{"compound": "Ti3Mo2S2", "space_group": "Imm2", "method": "r2SCAN", "calculated band gap [eV]": 0.00}
{"compound": "Y3ScO6", "space_group": "R3", "method": "HSE06", "calculated band gap [eV]": 6.21}
{"compound": "monoclinic AsN4S4F5", "space_group": "P2_1/m, No. 11", "method": "r2SCAN+D4", "calculated band gap [eV]": 1.68}
{"compound": "Mg2ScCl7", "space_group": "C2/m", "method": "HSE06", "calculated band gap [eV]": 4.96}
{"compound": "orthorhombic CsInSn2Br6", "space_group": "Pmn2_1, No. 31", "method": "r2SCAN+rVV10", "calculated band gap [eV]": 2.21}
{"compound": "orthorhombic ThTcB4", "space_group": "Cmmm, No. 65", "method": "r2SCAN", "calculated band gap [eV]": 0.00}
{"compound": "Ca2Pt3Sn", "space_group": "P6/mmm", "method": "r2SCAN", "calculated band gap [eV]": 0.00}
{"compound": "cubic K2TeCl6", "method": "r2SCAN+rVV10", "calculated band gap [eV]": 2.59}
{"compound": "AgNO3", "space_group": "P21/m", "method": "r2SCAN", "calculated band gap [eV]": 2.28}
{"compound": "monoclinic Lu2NiCoO6", "space_group": "P2_1/c, No. 14", "method": "HSE06", "calculated band gap [eV]": 2.26}
{"compound": "tetragonal Li4SCl2", "space_group": "I-42m, No. 121", "method": "r2SCANh", "calculated band gap [eV]": 3.93}
{"compound": "hexagonal LaBr3", "method": "r2SCAN", "calculated band gap [eV]": 3.55, "lab value": "optical gap 5.4 eV (10 K, synchrotron luminescence excitation spectra)"}
{"compound": "cubic NiSi3P4", "space_group": "P-43m, No. 215", "method": "HSE06", "calculated band gap [eV]": 1.05}
{"compound": "triclinic PdSe2I2Br4", "space_group": "P-1, No. 2", "method": "r2SCAN+rVV10", "calculated band gap [eV]": 1.15}
{"compound": "monoclinic LuCu5S4", "space_group": "P2/c, No. 13", "method": "HSE06", "calculated band gap [eV]": 2.34}
{"compound": "monoclinic Cr2OF5", "space_group": "C2, No. 5", "method": "r2SCAN+U+rVV10", "calculated band gap [eV]": 0.80}
{"compound": "monoclinic Cs3HoO3", "space_group": "C2/m, No. 12", "method": "HSE06", "remark": "4f levels left out", "calculated band gap [eV]": 3.63}
{"compound": "rhombohedral ZrSnSe3", "space_group": "R-3, No. 148", "method": "HSE06+D3", "calculated band gap [eV]": 0.48, "lab value": "ZrSnSe3 (orthorhombic needle-like phase, Pnma): band gap 1.0 eV (single crystal, 300 K, spectroscopic ellipsometry)"}
{"compound": "tetragonal Ni3Pd5", "space_group": "P4/mmm, No. 123", "method": "r2SCAN", "calculated band gap [eV]": 0.00}
{"compound": "orthorhombic SrRu2GeSi", "space_group": "Fdd2, No. 43", "method": "PBE", "calculated band gap [eV]": 0.00}
{"compound": "BeV2O2F2", "space_group": "I41md", "method": "r2SCAN+U", "calculated band gap [eV]": 2.19}
{"compound": "orthorhombic LiAu3S2", "space_group": "Pccm, No. 49", "method": "r2SCAN+rVV10", "calculated band gap [eV]": 2.12}
{"compound": "Ruddlesden–Popper Cs2PbI2Cl2", "method": "HSEsol", "calculated band gap [eV]": 2.97, "lab value": "optical gap 3.01 eV (diffuse reflectance)"}
{"compound": "cubic ZrO2", "space_group": "Fm-3m, No. 225", "method": "HSE06", "calculated band gap [eV]": 4.98, "lab value": "band gap 5.7 eV (cubic)"}
{"compound": "orthorhombic Rb2NaCrS4", "space_group": "Fddd, No. 70", "method": "r2SCAN", "calculated band gap [eV]": 0.36}
{"compound": "tetragonal NaCd2", "space_group": "I4/mmm, No. 139", "method": "r2SCAN", "calculated band gap [eV]": 0.00}
{"compound": "monoclinic IrSBr", "space_group": "C2/m, No. 12", "method": "HSE06", "calculated band gap [eV]": 1.82}
{"compound": "orthorhombic TlMgCl3", "space_group": "Pnma, No. 62", "method": "HSE06", "calculated band gap [eV]": 5.30}
{"compound": "stannite-type CuZn2InS4", "method": "r2SCAN", "calculated band gap [eV]": 1.19}
{"compound": "monoclinic Li2SiO3", "space_group": "C2/c, No. 15", "method": "r2SCAN", "calculated band gap [eV]": 6.33}
{"compound": "rhombohedral CmBO3", "space_group": "R-3c, No. 167", "method": "HSE06", "calculated band gap [eV]": 5.60}
{"compound": "Sr2LuNbO6 double perovskite", "method": "DD-r2SCANH with spin-orbit coupling", "calculated band gap [eV]": 5.73}